DFT results

When In4AsPSb2 (I-4) is calculated with DFT (r2SCAN), the cell volume per atom is 30.9 Å^3/atom.
When LiLaSn2O6 (R3) is calculated with SevenNet-0+D3(BJ) (machine-learned potential), the C44 is 60.13 GPa, the Poisson's ratio (Hill) is 0.302, the longitudinal acoustic velocity (polycrystalline average) is 5.757 km s⁻¹, the aggregate shear-wave velocity VS is 3.063 km s⁻¹ and the θD^el is 437.0 K.
When Mo6PtRh (Pm-3) is calculated with WC, the calculated VBM–CBM gap is 0.00 eV.
When unstrained ZnO (phase not stated) is measured, the density is 5.68 g/cm³ (single crystal, hexagonal, class 6mm). When ZnO (zinc oxide) (P3m1) ((0001) in-plane biaxial strain of +1.2%) is calculated with hybrid DFT (HSE06), the unit-cell parameter a is 3.277 Å, the unit-cell edge length c is 13.01 Å, the calculated density is 5.584 g cm⁻³, the average nearest-neighbor distance ⟨dNN⟩ is 1.987 Å, the shortest Zn–neighbor distance in the first coordination shell is 1.983 Å and the maximum distance from Zn to its first-shell neighbors is 1.990 Å.
When WPt5 (P-62m) (P = 3 GPa) is calculated with OFR2, the cell volume per atom is 15.0 Å^3/atom.
We ran hybrid DFT (HSE06) on Ba2BeN2 (I4/mmm) (uniaxial strain ε = -0.75% along [100]) and found that its calculated lowest direct bandgap is 1.615 eV.
We ran B3PW91 on In5GaN6 (P3m1) and found that its calculated lowest direct bandgap is 1.192 eV.
When NbTa2W3 (P4/mmm) is calculated with DFT-PBEsol, the DOS within ~0.2 eV of EF is 0.709 states/eV per atom, the Hill shear modulus is 82.80 GPa, the isotropic Young's modulus in the Voigt–Reuss–Hill (VRH) scheme is 224.5 GPa, the C11 is 395.2 GPa, the C12 is 188.6 GPa and the C13 is 193.6 GPa.
We ran rMS-RPBEl on Ti2Mo2Rh (I4/mmm) and found that its cell volume per atom is 15.3 Å^3/atom.
When GeSi6C (P3m1) is calculated with GFN1-xTB (tight binding), the lowest ω_opt(Γ) (< 0 if imaginary) is 42.76 cm-1.
When Ba3Sc2ZrO9 (P-3m1) ((11-20) in-plane biaxial strain of +3%) is calculated with hybrid DFT (HSE06), the cell volume per atom is 15.1 Å^3/atom.
When AuAg2In (Pmmm) is calculated with TPSS (remark: doubtful: it includes the strain energy of another functional's geometry), the ΔEf is -0.11 eV/atom.
When AgGaTe2 (silver gallium telluride) (I-42d) (+1.2% [100]/[001] shear strain) is calculated with DFT-PBEsol, the energy relative to the unstrained structure is 0.330 meV/atom and the tangential stress is 0.295 GPa.
Experiment gives Bi4Se3 (R-3m) a volume of 30.08 Å³/atom (diffraction). When laitakarite (Bi4Se3) (R-3m) is calculated with rVV10, the cell volume per atom is 31.9 Å^3/atom.
When Ag3TiAl4 (P4/mmm) (keeping the Ag3CoAl4 lattice) is calculated with hybrid DFT (HSE06), the DOS within ~0.2 eV of EF is 0.189 states/eV per atom.
We ran DFT-PBEsol on Sr2ScSbO6 (C2/m) and found that its incompressibility is 155 GPa.
When Cs2Rb2KNa3S4 (Fmm2) is calculated with TASK (remark: doubtful), the harmonic average of the effective mass of holes over crystal directions is 2.370 m_0.
We ran rVV10 on V2HfWS8 (Pmm2) (keeping the V2TiWS8 lattice) and found that its DOS within ~0.4 eV of EF is 0.468 states/eV per atom, its spin polarization near the Fermi level is 18.61 % and its largest single-site spin moment (m_max) is 0.809 Bohr magnetons.
In experiments on HfV2Ga4 (I4/mmm), the band gap is 0 eV (a metal, no gap). When HfV2Ga4 (I4/mmm) is calculated with DFT (r2SCAN), the calculated VBM–CBM gap is 0.00 eV.
When Ca3Cd2 (P-3m1) (keeping the Ca3Ag2 lattice) is calculated with DFT (r2SCAN), the DOS within ~0.2 eV of EF is 0.673 states/eV per atom, the direction-averaged Drude plasma frequency is 2.247 eV, the Drude ħω_p (ab-plane component) is 1.985 eV, the intraband plasma energy for polarisation parallel to the c axis is 2.696 eV, the direction-averaged resistivity scaling figure of merit (ρ0λ) is 41.49 10⁻¹⁶ Ω m² and the basal-plane resistivity scaling figure of merit (ρ0λ) is 51.12 10⁻¹⁶ Ω m².
We ran r2SCAN+SOC on Ga2NSb (Pmc21) and found that its DOS within ~0.2 eV of EF is 0.163 states/eV per atom.
When Au2SiSe3 (Cmc2_1) is calculated with HSE06+D3 (remark: without LO-TO splitting), the highest-frequency Γ mode without LO–TO splitting is 450 cm-1.
When Ba3OSe2 (P-3m1) (keeping the Ba3OS2 lattice) is calculated with hybrid DFT (HSE06), the calculated lowest direct bandgap is 2.856 eV.
When RbTaSI4 (C2) is calculated with DFT (LDA) (remark: doubtful), the harmonic average of the effective mass of holes over crystal directions is 0.916 m_0.
We ran hybrid DFT (HSE06) on HfTiAg (P4/nmm) and found that its ΔEf is -0.04 eV/atom.
We ran BEEF-vdW on Hf4AuN2S (P-6m2) and found that its ΔEf is -1.27 eV/atom.
We ran DFT (r2SCAN) on Rb2K2Sr3CaP4 (Fmm2) and found that its cell volume per atom is 35.7 Å^3/atom.
We ran DFT (r2SCAN) on AgCuZnGeTe4 (I-4) ((001) in-plane biaxial strain of +1.5%) and found that its lowest ω_opt(Γ) (< 0 if imaginary) is 42.53 cm-1.
Experimentally, BP (F-43m) has a highest zone-centre phonon of 794 cm⁻¹ (zinc blende, 300 K, Raman scattering). When zinc-blende boron phosphide (F-43m) is calculated with DFT (r2SCAN) (remark: without LO-TO splitting), the highest-frequency Γ mode without LO–TO splitting is 820 cm-1.
When HgPb2Br4 (C2/m) is calculated with rev-vdW-DF2, the incompressibility is 9 GPa.
When Ba2SrS3 (P-3m1) is calculated with rev-vdW-DF2, the incompressibility is 46 GPa.
When Mg2CdZnSe4 (Cm) is calculated with SevenNet-0 (machine-learned potential), the cell volume per atom is 26.8 Å^3/atom.